According to rSCAN, SrCu2GeS4 (space group I-42m) has an average volume per atom of 20.4 A^3/atom. In the lab, SrCu2GeS4 (P32) shows a volume of 20.81 Å³/atom (diffraction).